| Crystal | Symmetry | Theory | Volume per atom [Å3/atom] | experiment |
|---|---|---|---|---|
| TbRhIn | P-62m | r2SCAN meta-GGA | 21.1 | volume = 21.02 Å³/atom (diffraction) |
| hafnium chromium silicide (Hf2Cr3Si) | P63/mmc, hexagonal | r2SCAN meta-GGA | 15.0 | - |
| CaEu(OH)2Br2 | P3m1 | r2SCAN meta-GGA | 18.4 | - |
| intermetallic Sr3Pd3In8 | C2/m, monoclinic | r2SCAN meta-GGA | 24.5 | - |